{"compound": "CsCrTeO6", "space_group": "P312", "system": "at 5 GPa", "method": "HSE06", "lattice parameter a [Å]": 5.049, "lattice parameter c [Å]": 6.284, "density [g/cm3]": 4.890, "mean nearest-neighbour distance [Å]": 1.968, "mean Cs-site bond distance (CN = 6) [Å]": 2.913}
{"compound": "HgGaCl4", "space_group": "P-1", "system": "at 4 GPa", "method": "evGW@r2SCAN", "calculated bandgap [eV]": 5.27}
{"compound": "lanthanum tantalate (LaTaO4)", "space_group": "#61", "system": "under biaxial strain of +2.4% in the (001) plane", "method": "PET-OMAD-S (machine-learned potential)", "remark": "doubtful", "E_strained − E_unstrained [meV per atom]": 12.26, "mean biaxial stress (tension positive) [GPa]": 5.812}
{"compound": "CoPt3Ni4", "space_group": "#44", "method": "PBEsol", "longest Pt bond length in the first coordination shell [Å]": 2.689}
{"compound": "C12H9NOS2", "space_group": "#14", "system": "at 1 gigapascals", "method": "rVV10", "remark": "doubtful: the cell isn't fully relaxed", "volume [Å³ per atom]": 10.1, "experiment": "C12H9NOS2 (P21/c) at ambient pressure: volume 11.04 Å³/atom (100 K, diffraction)"}
{"compound": "LiSe", "space_group": "P63/mmc", "method": "MACE-MPA-0 (machine-learned potential)", "stiffness matrix element C44 [GPa]": 5.84, "VRH Poisson's ratio": 0.345}
{"compound": "YPd2Mg3", "space_group": "P6/mmm", "system": "on the lattice of YNi2Mg3", "method": "HSE06", "D(E) averaged from about 0.2 eV below to about 0.2 eV above EF [states/eV per atom]": 0.438}
{"compound": "Na2PbZn2S4", "space_group": "#12", "method": "HSE06", "calculated bandgap [eV]": 2.21}